Q: What does r2SCAN+rVV10 give for Hg substituting for Cu in CuIn3As2Te2 (P-4m2) (1 in 4) (remark: doubtful)?
A: The substitution energy is 0.5 eV.

Q: What does PBEsol give for a (0001)-oriented Cd2EuSb2 surface (P-3m1) (t_film = 22.3 Å)?
A: The calculated band gap is 0.0 eV.
As measured, bulk Cd2EuSb2 (P-3m1) has a band gap of 0.52 eV (4 K, infrared transmission edge).

Q: What does r2SCAN give for P substituting for Zn in ZnGeO3 (Pnma) (25% P) (remark: doubtful: the cells may differ in a second way, such as a distortion that only some of them made, so their differences needn't come from the stated change)?
A: The change in volume per atom is 10.03 %.

Q: What does PBEsol give for L-Mg2NF?
A: The onset of strong absorption (10 per μm) is 3.616 eV, the reflectance at 589 nm is 12.52 %, the refractive index at 589 nm is 2.095, the extinction coefficient at 589 nm is 0.001, the refractive index at 193 nm is 2.202 and the extinction coefficient at 193 nm is 1.117.

Q: What does EAM (force field) give for a (11-20)-oriented Cu3NiCo surface (R3m) (t_film = 5.0 Å)?
A: The surface energy is 1.9 J/m².

Q: What does r2SCAN give for ordered Zr0.5Ti3.5AuAg (I4mm)?
A: The density is 8.155 g/cm³, the mean distance to the nearest neighbour is 2.837 Å, the lattice constant a is 4.277 Å, the lattice constant c is 23.06 Å, the mean distance from Zr to its 12 nearest neighbours is 2.971 Å and the mean distance from Ti to its 12 nearest neighbours is 2.914 Å.

Q: What does HSE06 give for a (100)-oriented Ir3Se2Te4 surface (C2/m) (t_film = 9.7 Å)?
A: The calculated band gap is 0.0 eV.

Q: What does PBEsol give for PdPt5Cu4 (P2/m)?
A: The volume is 14 Å³ per atom.